Relaxed structures from a DFT study of interstitial Ag in RuSi (P213)

They can include metastable forms and reference structures, such as a clean host or a free molecule. Learned potentials proposed many of the starting structures, and made any amorphous part.

A periodic cell (1 Ag, 80 Ru and 80 Si atoms, charge -1), relaxed in r2SCAN:
161
Lattice="4.7051 9.4102 9.4102 9.4102 -4.7051 9.4102 4.7051 9.4102 -9.4102" pbc="T T T"
Ru 6.502 8.837 -6.505
Si 5.106 7.495 -5.151
Si 7.478 8.976 -4.297
Si 7.475 13.698 -4.279
Ru 5.366 5.328 -4.241
Ru 5.279 9.96 -4.155
Ru 8.85 7.612 -2.907
Ru 4.114 7.675 -2.922
Ru 8.845 12.321 -2.922
Si 6.651 11.335 -2.775
Si 3.757 5.393 -2.687
Si 6.666 6.6 -2.731
Si 8.986 5.093 -1.93
Si 8.987 9.806 -1.928
Si 8.987 14.529 -1.938
Ru 6.609 4.148 -1.796
Ru 6.481 8.828 -1.798
Ru 11.192 8.853 -1.779
Ag 4.058 4.17 -0.855
Ru 12.315 6.488 -0.558
Ru 7.621 11.19 -0.567
Ru 2.892 1.708 -0.485
Ru 7.674 6.523 -0.545
Si 5.405 2.451 -0.421
Si 5.104 7.447 -0.406
Si 9.853 7.462 -0.398
Si 9.818 12.178 -0.419
Si 7.512 4.312 0.427
Si 12.184 4.279 0.429
Si 7.477 8.978 0.408
Si 12.172 9.001 0.424
Si 7.474 13.694 0.41
Ru 0.518 0.522 0.572
Si 2.389 4.162 0.639
Ru 9.984 5.251 0.589
Ru 5.275 9.957 0.557
Ru 9.975 9.976 0.571
Ru 9.969 14.682 0.561
Ru 5.434 5.402 0.763
Ru 4.217 2.916 1.789
Ru 8.847 2.891 1.792
Ru 8.889 7.633 1.808
Ru 13.552 7.583 1.782
Ru 4.14 7.658 1.819
Ru 8.854 12.33 1.783
Ru 8.834 16.993 1.822
Si 1.982 1.882 1.916
Si 11.356 6.631 1.946
Si 6.654 11.331 1.915
Si 11.361 11.35 1.928
Si 11.355 16.038 1.945
Si 6.635 1.935 1.962
Si 6.731 6.724 2.015
Si 4.309 0.387 2.789
Si 4.319 5.117 2.814
Si 8.995 5.103 2.787
Si 13.695 5.097 2.771
Si 9.023 9.822 2.768
Si 13.666 9.784 2.812
Si 9.01 14.531 2.771
Ru 11.196 4.112 2.933
Ru 11.231 8.838 2.908
Ru 6.493 8.872 2.933
Ru 11.228 13.562 2.896
Ru 6.533 4.145 2.977
Ru 2.918 1.774 4.125
Ru 7.591 1.793 4.142
Ru 12.325 6.482 4.144
Ru 7.62 11.177 4.109
Ru 12.328 11.201 4.14
Ru 12.374 15.908 4.129
Ru 12.302 1.722 4.206
Ru 7.637 6.511 4.181
Si 9.858 12.136 4.203
Si 5.12 2.758 4.282
Si 9.786 2.767 4.28
Si 14.519 7.443 4.288
Si 5.102 7.484 4.291
Si 9.84 7.483 4.306
Si 14.533 12.161 4.281
Si 7.452 -0.413 5.13
Si 7.461 4.315 5.148
Si 12.157 4.298 5.114
Si 7.471 8.997 5.135
Si 12.189 8.984 5.12
Si 7.294 13.527 5.073
Si 12.225 13.704 5.124
Ru 9.88 0.557 5.216
Ru 9.984 9.923 5.226
Ru 5.253 0.555 5.282
Ru 5.258 5.281 5.277
Ru 9.965 5.275 5.27
Ru 5.283 9.983 5.295
Ru 14.677 9.95 5.266
Ru 14.684 14.66 5.285
Ru 8.918 12.264 6.326
Ru 8.807 -1.805 6.484
Ru 8.814 2.924 6.495
Ru 4.133 7.616 6.496
Ru 8.844 7.627 6.517
Ru 13.562 7.599 6.495
Ru 13.581 12.285 6.484
Si 6.612 1.953 6.64
Si 11.346 6.644 6.643
Si 16.049 11.341 6.647
Si 11.353 11.357 6.607
Si 6.628 -2.776 6.656
Si 11.162 2.011 6.667
Si 6.638 6.653 6.652
Si 6.669 11.36 6.682
Si 8.88 0.427 7.436
Si 8.995 9.86 7.433
Ru 11.034 -0.473 7.545
Si 8.977 5.137 7.468
Si 13.718 5.148 7.48
Si 13.715 9.792 7.456
Ru 6.481 4.16 7.622
Ru 11.165 4.175 7.613
Ru 6.482 8.835 7.638
Ru 11.196 8.84 7.598
Ru 15.911 8.833 7.621
Ru 15.902 13.547 7.636
Ru 7.592 1.823 8.847
Ru 12.325 6.489 8.85
Ru 12.383 11.158 8.845
Ru 12.246 1.86 8.899
Ru 7.618 6.494 8.857
Ru 17.027 11.192 8.854
Si 9.82 -1.986 8.978
Si 9.818 2.786 9.024
Si 5.104 7.471 9.011
Si 9.829 7.463 8.995
Si 14.539 7.455 8.999
Si 14.559 12.161 9.012
Si 7.465 4.299 9.825
Si 12.171 4.275 9.821
Si 7.453 8.95 9.845
Si 12.212 8.94 9.803
Ru 9.842 0.583 10.038
Ru 9.981 5.271 9.972
Ru 10.031 9.852 10.014
Ru 14.684 9.949 9.981
Ru 8.838 2.938 11.201
Ru 8.853 7.598 11.209
Ru 13.555 7.594 11.203
Si 11.347 1.961 11.321
Si 11.345 6.631 11.36
Si 16.051 11.309 11.385
Si 9.012 5.123 12.176
Si 13.704 5.129 12.18
Si 13.674 9.809 12.175
Ru 11.196 4.139 12.337
Ru 15.888 8.821 12.295
Ru 11.192 -0.587 12.353
Ru 11.206 8.824 12.357
Ru 12.307 1.778 13.547
Ru 12.319 6.468 13.56
Si 14.497 7.448 13.687
Si 9.844 7.455 13.722
Si 12.175 4.279 14.536
Si 13.69 5.109 16.887

A periodic cell (1 Ag, 36 Ru and 36 Si atoms, charge -1), relaxed in r2SCAN:
73
Lattice="0 -4.7051 -9.4102 -9.4102 0 4.7051 -4.7051 9.4102 0" pbc="T T T"
Ru -5.289 2.976 -7.646
Si -2.752 -2.844 -7.48
Ru -5.082 -2.015 -7.495
Si -5.114 -4.302 -6.622
Si -5.119 5.134 -6.649
Ru -7.619 -0.668 -6.495
Ru -2.778 -0.588 -6.501
Si -4.964 0.125 -6.439
Ru -7.613 4.164 -6.394
Ru -6.462 1.706 -5.361
Ru -6.541 -2.96 -5.253
Ru -1.778 -2.932 -5.27
Ru -11.257 1.759 -5.286
Si -9.027 -1.979 -5.152
Si -4.255 -2.01 -5.161
Si -9.019 2.729 -5.152
Si -4.293 2.739 -5.163
Si -6.668 -0.454 -4.313
Si -11.378 -0.435 -4.289
Si -1.877 -0.392 -4.312
Si -11.364 4.265 -4.32
Si -6.636 4.269 -4.255
Ru -8.862 -4.168 -4.185
Ru -8.84 0.538 -4.2
Ru -4.128 0.51 -4.219
Ru -4.141 5.207 -4.163
Ru -8.914 5.263 -4.193
Ru -9.975 -1.843 -2.969
Ru -5.278 -1.82 -2.975
Ru -5.23 2.83 -2.971
Ru -10.005 2.875 -2.97
Ru -5.22 7.596 -2.991
Si -7.431 6.594 -2.857
Si -7.492 -2.789 -2.829
Si -12.181 1.933 -2.776
Si -7.463 1.916 -2.809
Si -2.785 1.979 -2.849
Ru -2.877 -0.567 -1.954
Si -9.817 0.402 -1.987
Si -5.071 0.368 -2.037
Ru -7.65 4.171 -2.029
Si -5.188 5.05 -1.959
Si -9.855 5.066 -1.974
Ru -7.643 -0.616 -1.846
Ru -12.336 4.136 -1.832
Ru -2.972 4.134 -1.756
Ru -6.43 1.569 -0.652
Si -9.163 7.508 -0.668
Ru -11.191 1.811 -0.589
Ru -1.801 1.804 -0.637
Ru -11.252 6.47 -0.623
Ru -6.462 6.623 -0.63
Si -8.989 -1.986 -0.461
Si -8.959 2.821 -0.463
Si -4.289 2.656 -0.4
Si -4.245 7.451 -0.442
Si -6.428 9.036 0.135
Ag -6.607 3.958 0.229
Si -6.707 -0.503 0.375
Si -11.341 4.289 0.375
Ru -4.011 0.34 0.518
Ru -8.846 0.585 0.486
Ru -8.916 5.376 0.563
Ru -4.176 5.273 0.654
Si -7.882 7.505 1.267
Si -6.593 5.74 1.651
Ru -9.989 2.935 1.752
Ru -10.117 7.607 1.823
Si -7.396 1.878 1.877
Si -12.285 6.615 1.951
Si -9.82 0.439 2.656
Si -9.803 5.122 2.759
Ru -12.353 8.867 2.899

The host's own cell (RuSi), relaxed in HSE06 with the lattice held:
{"group": "P2_13", "cell": {"a": 4.705}, "sites": [["Ru", "4a", 0.1224, 0.1224, 0.1224], ["Si", "4a", 0.087, 0.587, 0.913]]}

A periodic cell (1 Ag, 36 Ru and 36 Si atoms, charge +1), relaxed in HSE06:
73
Lattice="0 -4.7051 -9.4102 -9.4102 0 4.7051 -4.7051 9.4102 0" pbc="T T T"
Ru -5.308 2.988 -7.665
Si -2.744 -2.833 -7.486
Ru -5.07 -2.032 -7.509
Si -5.11 5.135 -6.655
Si -5.141 -4.316 -6.633
Ru -7.612 -0.672 -6.486
Ru -2.801 -0.604 -6.477
Si -4.953 0.12 -6.427
Ru -7.657 4.161 -6.414
Ru -6.459 1.71 -5.366
Ru -6.523 -2.98 -5.26
Ru -1.776 -2.949 -5.287
Ru -11.228 1.747 -5.297
Si -4.251 -2.035 -5.153
Si -4.309 2.748 -5.163
Si -9.02 -1.974 -5.146
Si -9.009 2.721 -5.141
Si -11.371 -0.432 -4.306
Si -6.678 -0.449 -4.312
Si -1.889 -0.397 -4.315
Si -11.37 4.257 -4.329
Si -6.655 4.27 -4.284
Ru -8.85 -4.157 -4.177
Ru -8.833 0.545 -4.187
Ru -4.11 0.548 -4.197
Ru -4.143 5.228 -4.157
Ru -8.886 5.26 -4.165
Ru -9.986 -1.823 -2.974
Ru -5.281 -1.805 -2.988
Ru -10.007 2.888 -2.982
Ru -5.272 2.859 -2.982
Ru -5.255 7.611 -2.981
Si -7.484 -2.783 -2.828
Si -12.172 1.929 -2.771
Si -7.467 1.91 -2.789
Si -2.766 1.987 -2.843
Si -7.449 6.609 -2.847
Si -9.815 0.392 -1.99
Si -5.077 0.377 -2.048
Ru -7.672 4.14 -1.98
Si -5.175 5.045 -1.953
Si -9.861 5.06 -1.981
Ru -2.89 -0.574 -1.915
Ru -7.65 -0.62 -1.836
Ru -12.349 4.118 -1.822
Ru -2.972 4.125 -1.767
Ru -1.78 1.801 -0.657
Si -9.184 7.499 -0.688
Ru -6.405 1.577 -0.637
Ru -11.173 1.787 -0.605
Ru -11.25 6.463 -0.626
Ru -6.487 6.591 -0.64
Si -9.006 -1.978 -0.452
Si -8.962 2.788 -0.459
Si -4.278 2.674 -0.404
Si -4.262 7.437 -0.441
Si -1.726 -0.34 0.151
Ag -6.602 3.957 0.265
Si -6.707 -0.498 0.37
Si -11.36 4.289 0.369
Ru -4.022 0.377 0.497
Ru -8.828 0.582 0.51
Ru -8.89 5.387 0.528
Ru -4.16 5.275 0.66
Si -7.884 7.517 1.256
Ru -9.984 2.959 1.733
Si -6.574 5.745 1.66
Ru -10.1 7.611 1.793
Si -7.405 1.881 1.906
Si -12.264 6.603 1.951
Si -9.803 0.433 2.663
Si -9.775 5.128 2.739
Ru -12.359 8.833 2.901

A periodic cell (1 Ag, 36 Ru and 36 Si atoms, net moment 1 μB), relaxed in HSE06:
73
Lattice="0 -4.7051 -9.4102 -9.4102 0 4.7051 -4.7051 9.4102 0" pbc="T T T"
Ru -5.257 2.921 -7.674
Si -2.832 -2.771 -7.465
Si -5.035 -4.38 -6.725
Si -5.125 0.396 -6.686
Si -5.172 5.104 -6.707
Ru -2.938 -0.565 -6.467
Ru -7.558 -0.536 -6.53
Ru -7.584 4.141 -6.531
Ru -6.309 -3.095 -5.449
Si -9.433 -1.825 -5.403
Ru -1.784 -2.929 -5.273
Ru -11.187 1.796 -5.28
Ru -6.406 1.908 -5.334
Si -4.27 -1.982 -5.113
Si -9 2.834 -5.117
Si -4.253 2.79 -5.089
Si -11.362 -0.356 -4.271
Si -1.918 -0.421 -4.302
Si -11.345 4.272 -4.345
Si -6.605 4.292 -4.318
Ru -8.861 -4.174 -4.212
Si -6.359 0.016 -4.182
Ru -8.843 0.707 -4.151
Ru -4.096 0.565 -4.131
Ru -8.778 5.228 -4.14
Ru -4.14 5.269 -4.133
Ag -7.736 -1.669 -4.039
Ru -5.236 -1.86 -2.889
Ru -10.117 -1.828 -2.926
Ru -10.002 2.949 -2.916
Ru -5.267 2.911 -2.906
Ru -5.276 7.608 -2.93
Si -12.172 1.932 -2.773
Si -2.793 1.965 -2.803
Si -7.464 6.622 -2.772
Si -7.483 1.967 -2.717
Si -7.579 -3.047 -2.354
Si -9.804 0.38 -1.955
Si -5.103 0.35 -1.879
Si -9.776 5.12 -1.946
Si -5.103 5.104 -1.942
Ru -2.921 -0.615 -1.797
Ru -12.336 4.106 -1.779
Ru -7.605 4.129 -1.777
Ru -2.905 4.15 -1.784
Ru -7.579 -0.564 -1.654
Ru -1.905 1.715 -0.649
Ru -11.183 1.772 -0.583
Ru -6.478 1.788 -0.56
Ru -6.469 6.469 -0.585
Ru -11.136 6.414 -0.456
Si -9.04 -1.925 -0.396
Si -4.29 2.747 -0.444
Si -8.99 2.759 -0.432
Si -8.966 7.431 -0.42
Si -4.282 7.468 -0.438
Si -11.372 4.261 0.435
Si -6.618 4.283 0.409
Si -6.642 8.961 0.376
Si -6.636 -0.4 0.475
Ru -4.137 0.525 0.531
Ru -8.842 0.588 0.589
Ru -8.795 5.261 0.569
Ru -4.12 5.28 0.556
Ru -9.981 2.923 1.745
Ru -5.224 2.91 1.73
Ru -9.942 7.585 1.783
Si -7.425 1.945 1.916
Si -12.158 6.618 1.943
Si -7.431 6.644 1.902
Si -9.807 0.367 2.772
Si -9.762 5.174 2.754
Ru -12.32 8.791 2.872

A periodic cell (1 Ag, 36 Ru and 36 Si atoms, charge -1), relaxed in HSE06 with forces of up to 0.10 eV/Å left:
73
Lattice="0 -4.7051 -9.4102 -9.4102 0 4.7051 -4.7051 9.4102 0" pbc="T T T"
Ru -5.255 2.925 -7.689
Si -2.835 -2.777 -7.465
Si -5.037 -4.384 -6.726
Si -5.136 0.393 -6.682
Si -5.175 5.113 -6.72
Ru -7.531 -0.55 -6.54
Ru -2.941 -0.569 -6.464
Ru -7.586 4.143 -6.539
Ru -6.306 -3.1 -5.45
Si -9.44 -1.838 -5.404
Ru -1.789 -2.93 -5.263
Ru -11.189 1.805 -5.276
Ru -6.385 1.939 -5.326
Si -4.269 -1.987 -5.111
Si -8.992 2.833 -5.111
Si -4.245 2.794 -5.082
Si -11.352 -0.355 -4.262
Si -1.919 -0.422 -4.302
Si -11.344 4.272 -4.345
Si -6.599 4.285 -4.322
Ru -8.85 -4.174 -4.233
Si -6.366 0.031 -4.197
Ru -4.097 0.566 -4.127
Ru -8.871 0.708 -4.148
Ru -8.776 5.221 -4.133
Ru -4.144 5.275 -4.132
Ag -7.741 -1.658 -4.043
Ru -10.126 -1.861 -2.92
Ru -5.236 -1.859 -2.896
Ru -5.265 2.909 -2.89
Ru -10.006 2.953 -2.915
Ru -5.275 7.61 -2.931
Si -12.179 1.94 -2.77
Si -2.797 1.974 -2.805
Si -7.463 6.621 -2.773
Si -7.485 1.964 -2.721
Si -7.583 -3.041 -2.358
Si -9.808 0.365 -1.961
Si -5.109 0.348 -1.881
Si -9.776 5.123 -1.942
Si -5.102 5.103 -1.941
Ru -2.923 -0.621 -1.796
Ru -12.339 4.115 -1.768
Ru -7.609 4.126 -1.771
Ru -2.901 4.164 -1.777
Ru -7.565 -0.542 -1.663
Ru -1.922 1.715 -0.657
Ru -11.185 1.766 -0.592
Ru -6.479 1.792 -0.553
Ru -6.466 6.465 -0.588
Ru -11.141 6.418 -0.457
Si -9.042 -1.919 -0.41
Si -4.284 2.742 -0.448
Si -8.996 2.757 -0.428
Si -8.967 7.426 -0.421
Si -4.278 7.467 -0.443
Si -11.376 4.27 0.439
Si -6.614 4.278 0.414
Si -6.644 8.962 0.373
Si -6.637 -0.401 0.471
Ru -4.143 0.516 0.529
Ru -8.84 0.587 0.591
Ru -8.789 5.263 0.574
Ru -4.117 5.28 0.562
Ru -9.997 2.929 1.746
Ru -5.211 2.901 1.726
Ru -9.943 7.581 1.784
Si -7.42 1.943 1.915
Si -12.156 6.615 1.944
Si -7.418 6.64 1.909
Si -9.805 0.369 2.778
Si -9.746 5.17 2.772
Ru -12.318 8.79 2.866

The host's own cell (RuSi), relaxed in DD-RSH-CAM with the lattice held:
{"group": "P2_13", "cell": {"a": 4.705}, "sites": [["Ru", "4a", 0.1215, 0.1215, 0.1215], ["Si", "4a", 0.0873, 0.5873, 0.9127]]}

A periodic cell (1 Ag, 36 Ru and 36 Si atoms, charge +1), relaxed in DD-RSH-CAM with forces of up to 0.11 eV/Å left:
73
Lattice="0 -4.7051 -9.4102 -9.4102 0 4.7051 -4.7051 9.4102 0" pbc="T T T"
Ru -5.304 2.988 -7.66
Si -2.743 -2.839 -7.489
Ru -5.058 -2.041 -7.499
Si -5.108 5.141 -6.656
Si -5.14 -4.322 -6.631
Ru -7.612 -0.668 -6.487
Ru -2.793 -0.6 -6.483
Si -4.955 0.109 -6.426
Ru -7.646 4.172 -6.411
Ru -6.458 1.709 -5.363
Ru -6.522 -2.976 -5.253
Ru -1.778 -2.944 -5.279
Ru -11.234 1.751 -5.288
Si -4.245 -2.034 -5.15
Si -4.305 2.748 -5.164
Si -9.022 -1.974 -5.149
Si -9.008 2.724 -5.147
Si -6.676 -0.452 -4.311
Si -11.373 -0.433 -4.302
Si -1.885 -0.399 -4.315
Si -11.365 4.254 -4.327
Si -6.649 4.27 -4.279
Ru -8.85 -4.157 -4.185
Ru -8.839 0.541 -4.197
Ru -4.112 0.543 -4.204
Ru -4.147 5.223 -4.165
Ru -8.893 5.256 -4.172
Ru -9.98 -1.831 -2.972
Ru -5.276 -1.807 -2.987
Ru -9.999 2.876 -2.977
Ru -5.262 2.852 -2.979
Ru -5.245 7.606 -2.977
Si -7.448 6.611 -2.853
Si -7.482 -2.784 -2.829
Si -12.175 1.929 -2.771
Si -7.468 1.91 -2.8
Si -2.769 1.988 -2.844
Si -9.815 0.393 -1.993
Si -5.076 0.376 -2.046
Ru -7.666 4.149 -1.99
Si -5.178 5.046 -1.954
Si -9.865 5.056 -1.979
Ru -2.881 -0.569 -1.918
Ru -7.648 -0.618 -1.84
Ru -12.342 4.125 -1.828
Ru -2.97 4.135 -1.767
Si -9.188 7.501 -0.69
Ru -6.414 1.578 -0.643
Ru -11.179 1.788 -0.598
Ru -1.788 1.807 -0.649
Ru -11.254 6.467 -0.623
Ru -6.49 6.601 -0.636
Si -9.004 -1.976 -0.454
Si -8.963 2.793 -0.46
Si -4.279 2.675 -0.405
Si -4.26 7.443 -0.44
Si -1.725 -0.339 0.153
Ag -6.604 3.952 0.268
Si -6.705 -0.5 0.37
Si -11.357 4.288 0.371
Ru -4.035 0.362 0.485
Ru -8.833 0.581 0.502
Ru -8.898 5.384 0.525
Ru -4.167 5.277 0.659
Si -7.891 7.521 1.26
Ru -9.984 2.954 1.74
Si -6.577 5.75 1.665
Ru -10.106 7.602 1.805
Si -7.403 1.878 1.906
Si -12.271 6.604 1.954
Si -9.805 0.437 2.664
Si -9.78 5.129 2.74
Ru -12.358 8.842 2.9

A periodic cell (1 Ag, 36 Ru and 36 Si atoms, net moment 1 μB), relaxed in DD-RSH-CAM with forces of up to 0.16 eV/Å left:
73
Lattice="0 -4.7051 -9.4102 -9.4102 0 4.7051 -4.7051 9.4102 0" pbc="T T T"
Ru -5.252 2.917 -7.675
Si -2.834 -2.772 -7.466
Si -5.034 -4.384 -6.73
Si -5.129 0.398 -6.684
Si -5.17 5.107 -6.708
Ru -2.934 -0.558 -6.468
Ru -7.548 -0.534 -6.539
Ru -7.579 4.152 -6.539
Ru -6.3 -3.105 -5.454
Si -9.442 -1.823 -5.406
Ru -1.79 -2.923 -5.267
Ru -11.19 1.802 -5.272
Ru -6.412 1.924 -5.331
Si -4.268 -1.978 -5.112
Si -8.997 2.839 -5.119
Si -4.253 2.794 -5.087
Si -11.358 -0.358 -4.266
Si -1.914 -0.423 -4.299
Si -11.347 4.267 -4.342
Si -6.6 4.287 -4.316
Ru -8.863 -4.179 -4.226
Si -6.358 0.027 -4.181
Ru -8.86 0.703 -4.153
Ag -7.728 -1.675 -4.051
Ru -4.096 0.563 -4.138
Ru -8.78 5.224 -4.144
Ru -4.152 5.266 -4.144
Ru -5.23 -1.867 -2.888
Ru -10.105 -1.836 -2.91
Ru -9.998 2.943 -2.908
Ru -5.261 2.895 -2.891
Ru -5.273 7.601 -2.925
Si -12.175 1.93 -2.773
Si -2.795 1.966 -2.802
Si -7.466 6.618 -2.771
Si -7.484 1.965 -2.719
Si -7.58 -3.048 -2.349
Si -9.814 0.384 -1.952
Si -5.108 0.353 -1.882
Si -9.779 5.122 -1.944
Si -5.103 5.101 -1.943
Ru -2.921 -0.613 -1.801
Ru -12.332 4.111 -1.779
Ru -7.601 4.132 -1.78
Ru -2.892 4.165 -1.789
Ru -7.578 -0.543 -1.667
Ru -1.915 1.715 -0.639
Ru -11.186 1.774 -0.581
Ru -6.471 6.472 -0.58
Ru -6.486 1.791 -0.549
Si -9.037 -1.92 -0.396
Si -4.287 2.75 -0.449
Si -8.989 2.761 -0.435
Ru -11.14 6.423 -0.444
Si -8.965 7.431 -0.418
Si -4.282 7.47 -0.443
Si -11.374 4.262 0.438
Si -6.612 4.282 0.41
Si -6.646 8.956 0.378
Si -6.636 -0.405 0.476
Ru -4.148 0.52 0.525
Ru -8.85 0.585 0.584
Ru -8.795 5.256 0.564
Ru -4.122 5.277 0.551
Ru -9.979 2.917 1.744
Ru -5.214 2.904 1.73
Ru -9.935 7.578 1.792
Si -7.427 1.944 1.914
Si -12.159 6.613 1.942
Si -7.43 6.645 1.901
Si -9.809 0.368 2.775
Si -9.763 5.17 2.758
Ru -12.316 8.791 2.865

A periodic cell (1 Ag, 36 Ru and 36 Si atoms, charge -1), relaxed in DD-RSH-CAM:
73
Lattice="0 -4.7051 -9.4102 -9.4102 0 4.7051 -4.7051 9.4102 0" pbc="T T T"
Ru -5.249 2.919 -7.687
Si -2.836 -2.776 -7.468
Si -5.036 -4.388 -6.731
Si -5.139 0.395 -6.681
Si -5.171 5.115 -6.719
Ru -2.938 -0.562 -6.466
Ru -7.519 -0.544 -6.546
Ru -7.581 4.155 -6.549
Ru -6.297 -3.11 -5.454
Ru -1.794 -2.922 -5.261
Ru -11.192 1.808 -5.268
Ru -6.398 1.95 -5.323
Si -4.266 -1.984 -5.11
Si -8.991 2.839 -5.115
Si -4.247 2.798 -5.081
Si -11.354 -0.358 -4.261
Si -1.915 -0.423 -4.3
Si -11.346 4.267 -4.339
Si -6.596 4.282 -4.322
Ru -8.854 -4.177 -4.244
Si -6.362 0.038 -4.192
Ru -8.878 0.703 -4.155
Ag -7.729 -1.669 -4.056
Ru -4.096 0.564 -4.135
Ru -8.777 5.215 -4.137
Ru -4.158 5.273 -4.144
Ru -10.113 -1.855 -2.907
Ru -5.228 -1.865 -2.894
Ru -10 2.945 -2.907
Ru -5.26 2.893 -2.88
Ru -5.272 7.602 -2.926
Si -12.182 1.939 -2.771
Si -2.8 1.973 -2.802
Si -7.466 6.618 -2.771
Si -7.485 1.961 -2.721
Si -7.58 -3.042 -2.35
Si -9.816 0.376 -1.955
Si -5.113 0.35 -1.884
Si -9.777 5.125 -1.938
Si -5.103 5.1 -1.944
Ru -2.923 -0.618 -1.8
Ru -12.334 4.12 -1.768
Ru -7.602 4.128 -1.775
Ru -2.892 4.178 -1.783
Ru -7.571 -0.526 -1.675
Ru -1.932 1.715 -0.643
Ru -11.191 1.769 -0.588
Ru -6.469 6.468 -0.583
Ru -6.486 1.794 -0.544
Si -4.282 2.745 -0.454
Si -9.037 -1.914 -0.405
Si -8.996 2.759 -0.43
Ru -11.143 6.424 -0.442
Si -8.966 7.427 -0.42
Si -4.279 7.47 -0.446
Si -11.379 4.268 0.443
Si -6.609 4.276 0.414
Si -6.647 8.958 0.376
Si -6.638 -0.408 0.472
Ru -4.154 0.511 0.523
Ru -8.847 0.582 0.588
Ru -8.789 5.257 0.566
Ru -4.121 5.278 0.556
Ru -9.998 2.923 1.746
Ru -5.204 2.896 1.725
Ru -9.936 7.575 1.794
Si -7.423 1.942 1.915
Si -12.157 6.609 1.944
Si -7.419 6.639 1.906
Si -9.807 0.371 2.782
Si -9.747 5.167 2.771
Ru -12.315 8.789 2.863
Si -9.448 2.873 4.002

A periodic cell (1 Ag, 36 Ru and 36 Si atoms, net moment 1 μB), relaxed in HSE06:
73
Lattice="0 -4.7051 -9.4102 -9.4102 0 4.7051 -4.7051 9.4102 0" pbc="T T T"
Ru -5.272 2.905 -7.615
Si -2.763 -2.79 -7.477
Si -5.109 5.099 -6.651
Si -5.075 -4.295 -6.65
Si -5.101 0.351 -6.584
Ru -2.922 -0.615 -6.503
Ru -7.609 4.127 -6.481
Ru -7.582 -0.567 -6.351
Ru -1.764 -2.942 -5.292
Ru -11.183 1.768 -5.289
Ru -6.479 1.787 -5.264
Ru -6.43 -3.003 -5.158
Si -4.263 -1.982 -5.126
Si -9.045 -1.927 -5.1
Si -4.293 2.746 -5.148
Si -8.991 2.758 -5.134
Si -11.329 -0.423 -4.302
Si -1.934 -0.447 -4.331
Si -11.376 4.253 -4.271
Si -6.618 4.283 -4.296
Si -6.64 -0.402 -4.224
Ru -4.138 0.524 -4.173
Ru -8.849 -4.144 -4.137
Ru -8.846 0.586 -4.111
Ru -8.794 5.258 -4.132
Ru -4.123 5.276 -4.149
Ru -9.982 2.921 -2.962
Ru -5.228 2.908 -2.974
Ru -5.258 7.625 -2.972
Ru -9.982 -1.808 -2.931
Ru -5.237 -1.827 -2.92
Si -7.455 -2.796 -2.764
Si -7.429 1.941 -2.79
Si -2.836 1.934 -2.759
Si -12.203 1.963 -2.803
Si -7.434 6.645 -2.804
Si -5.037 0.326 -2.018
Si -5.126 5.101 -1.982
Si -9.814 0.361 -1.932
Si -9.761 5.168 -1.946
Ru -7.618 -0.623 -1.83
Ru -2.881 -0.564 -1.823
Ru -12.321 4.146 -1.786
Ru -2.944 4.139 -1.761
Ru -7.562 4.162 -1.818
Ru -6.315 1.609 -0.743
Si -9.419 2.865 -0.699
Ru -11.314 1.718 -0.647
Ru -1.788 1.776 -0.567
Ru -11.191 6.495 -0.577
Ru -6.409 6.609 -0.637
Si -8.989 -1.947 -0.44
Si -4.277 2.723 -0.407
Si -9.006 7.537 -0.415
Si -4.257 7.493 -0.386
Si -6.643 -0.436 0.365
Si -11.367 4.337 0.426
Si -6.611 8.995 0.39
Ru -8.863 0.532 0.495
Si -6.358 4.716 0.516
Ru -4.08 0.523 0.567
Ru -4.096 5.27 0.574
Ru -8.839 5.411 0.55
Ag -7.733 3.034 0.679
Ru -5.235 2.846 1.82
Ru -10.121 2.878 1.778
Ru -10.002 7.646 1.788
Si -12.172 6.629 1.931
Si -7.487 6.667 1.99
Si -7.591 1.657 2.364
Si -9.882 0.396 2.704
Si -9.805 5.087 2.745
Ru -12.337 8.807 2.924

A periodic cell (1 Ag, 36 Ru and 36 Si atoms, charge +1), relaxed in DD-RSH-CAM with forces of up to 0.13 eV/Å left:
73
Lattice="0 -4.7051 -9.4102 -9.4102 0 4.7051 -4.7051 9.4102 0" pbc="T T T"
Si -2.822 -1.09 -8.583
Ru -5.254 2.888 -7.572
Si -2.799 -3.036 -7.284
Si -5.086 -4.401 -6.686
Ru -7.366 -0.449 -6.699
Si -5.095 0.423 -6.625
Si -5.061 5.077 -6.601
Ru -7.603 4.076 -6.49
Ru -2.904 -0.544 -6.361
Ru -6.284 -2.99 -5.349
Ru -11.117 1.69 -5.294
Ru -1.765 -2.98 -5.208
Ag -8.663 -2.086 -5.161
Si -10.457 -0.683 -5.183
Ru -6.432 1.799 -5.237
Si -4.208 -1.978 -5.056
Si -8.96 2.747 -5.08
Si -4.256 2.734 -5.096
Si -6.578 -0.448 -4.361
Si -6.621 4.225 -4.282
Si -11.316 4.264 -4.303
Si -1.893 -0.399 -4.2
Ru -4.133 0.546 -4.106
Ru -8.727 0.562 -4.143
Ru -13.556 5.073 -4.097
Ru -8.787 5.213 -4.113
Ru -4.112 5.229 -4.119
Ru -5.287 -1.855 -2.927
Ru -10.097 -1.834 -2.856
Ru -9.955 2.861 -2.92
Ru -5.259 2.86 -2.906
Ru -5.226 7.591 -2.909
Si -7.497 -2.812 -2.811
Si -12.132 1.915 -2.754
Si -2.735 1.916 -2.799
Si -7.439 6.607 -2.762
Si -7.438 1.912 -2.738
Si -5.145 0.306 -1.952
Si -9.837 0.384 -1.981
Si -9.808 5.064 -1.946
Si -5.142 5.101 -1.947
Ru -7.66 -0.615 -1.783
Ru -2.909 -0.616 -1.813
Ru -12.293 4.084 -1.762
Ru -7.584 4.092 -1.786
Ru -2.991 4.114 -1.766
Ru -6.508 1.704 -0.558
Ru -1.887 1.716 -0.57
Si -4.361 2.51 -0.629
Ru -11.209 6.455 -0.596
Ru -6.472 6.486 -0.577
Ru -11.165 1.767 -0.527
Si -9.016 7.451 -0.467
Si -8.994 -1.98 -0.401
Si -8.98 2.758 -0.391
Si -4.269 7.491 -0.406
Si -6.684 -0.488 0.411
Si -11.332 4.287 0.406
Si -6.568 4.276 0.385
Ru -8.806 5.282 0.44
Si -6.601 8.917 0.382
Ru -4.125 0.428 0.533
Ru -8.831 0.584 0.616
Ru -4.165 5.366 0.59
Ru -5.08 2.825 1.675
Ru -9.98 3.002 1.815
Ru -9.946 7.556 1.763
Si -7.379 1.949 1.921
Si -7.373 6.609 1.892
Si -12.152 6.6 1.956
Si -9.522 5.329 2.603
Si -9.757 0.394 2.82
Ru -12.27 8.79 2.906
